Calculations on Li3VO4 in Pmn21 with r2SCAN yield a volume per atom of 10.5 Å3/atom. In experiments on it, the volume is 10.65 Å³/atom (diffraction). With r2SCAN, we obtain for phenakite (Be$_2$O$_4$Si) a density of 2.97 g cm⁻³, an energy above the lowest-energy combination of other phases of -15 meV atom⁻¹ and an E$_{coh}$ of 6.39 eV/atom. When it is measured, the density is 3 g/cm³ (phenakite, natural, approximate). With G0W0 with spin-orbit coupling, we obtain for tetragonal O$_{12}$Pb$_2$Th$_5$ in No. 139 a theoretical E$_{gap}$ of 3.71 eV. Calculations on NaPb2SbTe4 in Cmmm with r²SCAN+rVV10 yield a lowest optic-mode frequency ω$_{opt}$,min of 32 cm^-1 and an ω$_{max}$(Γ) with LO–TO splitting of 143 cm^-1. Calculations on monoclinic F$_6$Li$_3$Lu in No. 12 with r²SCAN+rVV10 yield a lowest optical phonon frequency ω$_{opt}$(Γ) of 115 cm^-1 and an ω$_{max}$(Γ) with LO–TO splitting of 651 cm^-1. With r2SCAN, we obtain for tetragonal NbRu$_2$ScTe$_2$ in No. 115 an ε$_s$ of 28.5. Calculations on rhombohedral F$_6$RbTa in No. 148 with r2SCAN yield a magnetic moment of 0.00 μB per atom. Calculations on hexagonal B$_6$ScTi$_2$ in No. 191 with PBEsol, fully quasi-harmonic yield a mean linear thermal expansion coefficient at 300 K (full QHA, PBEsol) of 5.2 10⁻⁶/K. With HSE06, we obtain for monoclinic Cu$_2$GeMgSe$_4$ in No. 7 a theoretical E$_{gap}$ of 1.36 eV. Calculations on tetragonal BrF$_4$FeTl$_2$ in No. 123 with r2SCAN yield a formation energy per atom of -2.06 eV/atom. Calculations on tetragonal PVZr in No. 139 with r2SCAN (remark: the magnetic order is undecided) yield a largest local moment of 0.61 μ_B, a magnetisation μ$_{0M}$ of 0.00 T, a Fermi-level spin polarization magnitude of 0.0 % and a ferromagnetic stabilization energy relative to the lowest competing magnetic order of -2 meV per magnetic atom. Calculations on demicheleite-(I) (BiIS) in No. 62 with r²SCAN+rVV10 yield a formation energy per atom of -0.50 eV/atom. As measured, BiIS (Pnma) has a formation enthalpy of -116.3 kJ/mol (powder, 298 K, decomposition pressure measurements). Calculations on monoclinic NNaO$_3$ in No. 9 with r2SCAN yield a density of 2.25 g cm⁻³ and an E$_{coh}$ of 3.85 eV/atom. Experimentally, NNaO3 (R-3c) has a density of 2260 kg/m³ (solid) and a cohesive energy of 1795.4 kJ/mol (298 K). With r²SCAN+rVV10, we obtain for PbO in C2/c a theoretical E$_{gap}$ of 2.26 eV. Experimentally, PbO (phase not stated) has a band gap of 2.8 eV. With HSE06+D3, of the electrons alone, at long wavelengths, we obtain for ZrI2 in P63/mmc a birefringence of 1.245 and a n of 3.410. With DD-r²SCANH with spin-orbit coupling, we obtain for cubic I$_2$Pb in No. 227 a theoretical E$_{gap}$ of 2.98 eV. Measurements on I2Pb (P-3m1) find a band gap of 2.6 eV (300 K). With DD-RSH-CAM with spin-orbit coupling, we obtain for tetragonal Ag$_2$AlInTe$_4$ in No. 82 a theoretical E$_{gap}$ of 1.61 eV. Calculations on Na2PtS2 in Cmc21 with r²SCAN, of the electrons alone, at long wavelengths yield a n of 2.387. Calculations on rhombohedral N$_3$SSc$_4$ in No. 166 with r2SCAN yield a formation energy per atom of -2.14 eV/atom. With r²SCAN, of the electrons alone, we obtain for tetragonal AsOYZn in No. 129 a birefringence of 0.430 and a n of 2.972. With r2SCAN, we obtain for cubic Na$_5$Sn in No. 216 a density of 2.16 g cm⁻³, an energy above the lowest-energy combination of other phases of 182 meV atom⁻¹, an E$_{coh}$ of 1.43 eV/atom and a Fermi-level density of states of 0.51 per eV per atom. Calculations on rhombohedral Ce$_2$GaRh$_3$ in No. 166 with r2SCAN yield a volume per atom of 18.1 Å3/atom. Calculations on rhombohedral RhSbTh in No. 160 with r2SCAN yield a volume per atom of 24.5 Å3/atom. Calculations on orthorhombic Li$_2$MgS$_4$Si in No. 62 with r2SCAN yield a formation energy per atom of -1.24 eV/atom. Calculations on orthorhombic AlCdSbSe in No. 31 with r²SCAN+rVV10 yield a volume per atom of 28.6 Å3/atom. Calculations on triclinic ClF$_2$H$_2$Hg$_4$ in No. 2 with r²SCAN+rVV10 yield a magnetic moment of 0.00 μB per atom. With isotropic Eliashberg theory in PBEsol, we obtain for C15 LaRh$_2$ in No. 227 an isotropic Eliashberg T$_c$ of 0.0 K. With r2SCAN, we obtain for cubic BaMg in No. 221 a magnetic moment of 0.00 μB per atom. Calculations on rhombohedral GeTe with r2SCAN yield a formation energy per atom of -0.03 eV/atom. In the lab, it shows a formation enthalpy of -33.5 kJ/mol. With the Bethe-Salpeter equation (on r²SCAN's bands), we obtain for hexagonal CuLi$_3$Nb$_4$O$_8$ in No. 194 a S$_1$ exciton binding energy (BSE) of 0.220 eV and a singlet–triplet exchange splitting of the lowest exciton of 46.4 meV. With r²SCAN, for the best-conducting or the mean polarisation, we obtain for rhombohedral GeSbTe$_2$ in No. 166 a ħω_p of the lowest plasmon (most conductive polarisation or polarisation average) of 5.93 eV. Calculations on NaLiCu2O4 in P-1 with PBEsol yield a formation energy per atom of -1.05 eV/atom.